Calculations on In4S3Te3 (C2/m, no. 12) with r2SCAN+rVV10 yield a density of electronic states g(E) within roughly 0.2 eV on either side of the Fermi level of 0.107 states/eV per atom. With HSE06@PBE, we obtain for ZrLi4S3O (Cmc21, no. 36) (+0.8% uniaxial deformation along [100]) a calculated min. direct gap of 3.845 eV. As measured, Ga0.2In0.8As (alloy, F-43m) has a band gap of 0.51 eV (film, 300 K, direct; epitaxial single crystal on (100) GaAs, n = 1e17-1e18 cm-3, electroreflectance). Calculations on In4GaAs5 (Imm2) with HSE yield a calculated min. direct gap of 0.494 eV. With GGA-PBE, we obtain for lithium indium ditelluride (LiInTe2) (R3m, no. 160) (+1% (0001) biaxial strain) an average in-plane stress (σ_xx + σ_yy)/2 (tensile > 0) of 0.539 GPa. With PET-OMat-S (machine-learned potential), we obtain for Cd2Mg2SSeTe2 (Pmm2, no. 25) a formation enthalpy of -0.80 eV/atom. With GGA-PBEsol, we obtain for inverse perovskite SnCa3O (+3.6% [001]/[110] shear strain) a ΔE vs. the undeformed cell of 4.773 meV/atom and a τ of 1.956 GPa. Calculations on heazlewoodite (trinickel disulphide) (+3% (0001) biaxial strain) with LDA (VWN) yield a density of electronic states g(E) within roughly 0.2 eV on either side of the Fermi level of 0.440 states/eV per atom. Calculations on SnSi4C5 (R3m, no. 160) (+3.6% (11-20) biaxial strain) with GGA-PBEsol yield a perpendicular strain ε_⊥ along the (11-20) normal of -1.089 %. With rev-vdW-DF2, we obtain for anatase titanium(IV) oxide (+2.4% uniaxial deformation along [001]) a lowest zone-center optical phonon frequency (negative if imaginary) of 135.3 1/cm. In experiments on unstrained NbSe2 (trigonal prismatic polymorph), the band gap is 0 eV (a metal, no gap). Calculations on 1T-niobium(IV) selenide (-1% (0001) biaxial strain) with GFN1-xTB (tight binding) yield a calculated band gap of 0.00 eV. With PW91, we obtain for caesium manganese chloride (CsMnCl3) (R3m, no. 160) a maximum spin magnetic moment on a single atom of 4.275 Bohr magnetons. Calculations on CsCl-type AuY (lattice parameters set to YZn values) with PET-OMAD-S (machine-learned potential) yield a longitudinal wave velocity of the polycrystalline aggregate of 3.671 km/s, a v_t (polycrystal) of 1.828 km/s and a Debye temperature derived from elastic moduli of 218.5 K. With GGA-PBE, we obtain for CoFe4 (Fmmm, no. 69) (+2% uniaxial deformation along [010]) an average volume per atom of 11.6 Å3/atom. With HSE06@PBE, we obtain for GeSi3O8 (C2, no. 5) a calculated min. direct gap of 6.738 eV. With WC, we obtain for Ru3O8 (Cmmm) a calculated band gap of 0.00 eV. As measured, unstrained NaH (Fm-3m) has a volume of 14.53 Å³/atom (diffraction). With GGA-PBEsol, we obtain for rock salt sodium hydride (-1.2% uniaxial deformation along [001]) an average volume per atom of 13.7 Å3/atom. Calculations on Zn2AgCo (P4/mmm, no. 123) (-1% (001) biaxial strain) with PET-MAD-S 1.6 (machine-learned potential) yield an average volume per atom of 13.4 Å3/atom. With GFN1-xTB (tight binding), we obtain for In6P5As (Cm) a Hill-averaged shear modulus G_H of 23.61 GPa, a polycrystalline Young's modulus (Hill) of 63.20 GPa, a Poisson's ratio (Hill) of 0.338, a Vickers hardness (empirical model) of 3.566 GPa, a longitudinal wave velocity of the polycrystalline aggregate of 4.514 km/s and a v_t (polycrystal) of 2.232 km/s. Calculations on LaYCl6 (P-6, no. 174) (+2% (0001) biaxial strain) with r²SCAN yield a ΔE vs. the undeformed cell of 1.560 meV/atom and an average in-plane stress (σ_xx + σ_yy)/2 (tensile > 0) of 0.606 GPa. With GGA-PBE, we obtain for CoRh (P-6m2, no. 187) an average electron speed at the Fermi level of 3.521 10⁵ m/s, a spin polarization ratio near the Fermi energy of -19.60 %, a Hill-averaged shear modulus G_H of 111.9 GPa, a polycrystalline Young's modulus (Hill) of 286.4 GPa, an elastic stiffness constant C11 of 385.9 GPa and an elastic stiffness constant C12 of 145.8 GPa. Calculations on Zr2SrBaO6 (Amm2, no. 38) ((001) biaxial strain, ε_∥ = +4.5%, ε_⊥ = 0) with GGA-PBE yield an effective mass of electrons of 0.58 mₑ. Calculations on Ag3In4Sn (Pm) with GGA-PBEsol yield an average volume per atom of 22.2 Å3/atom. With PET-OMAD-S (machine-learned potential), we obtain for ZrMoO6 (Pmm2) (-3% biaxial strain in the (100) plane) an average volume per atom of 14.6 Å3/atom. With r²SCAN, we obtain for HfVO4 (Pmc21) (+0.5% uniaxial strain along [001]) a magnetization M of 0.17 μB per atom. With GGA-PBEsol, we obtain for Fe2LaSi2 (I4/mmm, no. 139) a density of electronic states g(E) within roughly 0.2 eV on either side of the Fermi level of 0.722 states/eV per atom. In the lab, unstrained InSe (phase not stated) shows an electron mass of 0.143 m_e. Calculations on beta-indium(II) selenide (P63/mmc, no. 194) (-1.5% (0001) biaxial strain) with PBE+D3(BJ) yield an effective mass of electrons of 0.09 mₑ. Calculations on Ni4YB (P6/mmm, no. 191) (+3.6% (10-10) biaxial strain) with rev-vdW-DF2 yield a density of electronic states g(E) within roughly 0.4 eV on either side of the Fermi level of 0.613 states/eV per atom. Calculations on MoWTaN3 (P-6, no. 174) with MACE-MPA-0 (machine-learned potential) (remark: without LO-TO splitting) yield an ω_max(Γ) of 540 1/cm. In experiments on Al (Fm-3m) at ambient pressure, the volume is 16.41 Å³/atom (diffraction). With rSCAN, we obtain for fcc aluminium (at p = 9 GPa) an average volume per atom of 14.7 Å3/atom. Calculations on Al2NiRu (P4/mmm, no. 123) with PW91 yield an average volume per atom of 12.9 Å3/atom. Experimentally, Ta5N6 (P63/mcm) has a = 5.176, c = 10.353 Å (diffraction). With GGA-PBE, we obtain for Ta5N6 (P63/mcm) a unit-cell parameter a of 5.218 Å, a c of 10.45 Å, a mass density of 13.33 g/cc and a ⟨d_NN⟩ of 2.155 Å. Experimentally, Ni3Tb2Si5 (Ibam) has a = 9.544, b = 11.136, c = 5.629 Å (polycrystal, 25 K, neutron powder diffraction just above the Néel point, on the paper's own axes). Calculations on Ni3Tb2Si5 (Ibam, no. 72) with GGA-PBE yield a unit-cell parameter a of 9.583 Å, a lattice parameter b of 11.17 Å and a c of 5.651 Å.